* hexagonal YHf2 (P6/mmm, #191), (21-30) slab: r2SCAN meta-GGA E_surf 1.58 J/m2
* rhombohedral NbSeF9 (R3, #146): r2SCAN+rVV10 V/N 14.7 Å³ per atom [lab value: volume 16.45 Å³/atom (diffraction)]
* monoclinic LiSrLaTeO6 (Pc, #7): HSE06 hybrid DFT computed VBM–CBM gap 5.48 eV
* rhombohedral Ir3Se6Br2 (R-3, #148): r2SCAN meta-GGA D_calc 8.77 g/cm3, E_compound − E_competing phases 267 meV/atom, cohesive energy per atom 3.74 eV atom⁻¹, total density of states (TDOS) at EF 0.16 per eV per atom
* KBaSnNbO6 (P4/nmm): r2SCAN meta-GGA net magnetization 0.00 μB per atom
* orthorhombic RbMoReO7 (Cmc21, #36), (110) slab: r2SCAN+U+rVV10 E_surf 0.53 J/m2
* rhombohedral K12BiNb3O16 (R3m, #160): r2SCAN meta-GGA compression modulus 47 GPa
* cubic NiBe3 (Pm-3m, #221), (111) slab: RPBE (remark: on (111), nearest to Be and Ni) dissociative adsorption barrier of gas-phase H2S (RPBE) 0.27 eV, DFT-RPBE transition state energy for dissociative chemisorption of H2S 0.27 eV
* orthorhombic BaNi3Co2O10 (Cmcm, #63): r2SCAN+U+rVV10 net magnetization 0.00 μB per atom
* orthorhombic In4SbAs3 (Pmn21, #31): r2SCAN+rVV10 formation energy -0.30 eV atom⁻¹
* tetragonal GaN (gallium nitride) (P42/mnm, #136): r2SCAN meta-GGA ionisation energy of a hydrogen-like donor 31.6 meV, orbit radius of a donor electron in the hydrogenic model 23.8 Å, static relative permittivity εr screening a point charge 9.6
* orthorhombic Fe6GaTe2 (Cmcm, #63): r2SCAN, with faces that a learned potential relaxed and DFT didn't E_form of a 5 nm particle from MLFF-relaxed slabs not re-relaxed in DFT 0.158 eV atom⁻¹
* trigonal PbSnNb2S4 (P-3m1, #164): r2SCAN+rVV10 computed VBM–CBM gap 0.00 eV
* chalcopyrite GaAlAs2 (I-42d): HSE06 hybrid DFT computed smallest direct gap 2.08 eV, computed E_gap with SO coupling 1.97 eV, D_calc 4.46 g/cm3, E_compound − E_competing phases 4 meV/atom
* orthorhombic yttrium molybdate (Pbcn, #60): r2SCAN meta-GGA D_calc 3.08 g/cm3, E_compound − E_competing phases 8 meV/atom, cohesive energy per atom 6.19 eV atom⁻¹ [lab value: Y2Mo3O12 (tetragonal, P-421m): density 4.79 g/cm³]
* tetragonal K3Al12O4N10 (I-4m2, #119): r2SCAN+rVV10 net magnetization 0.00 μB per atom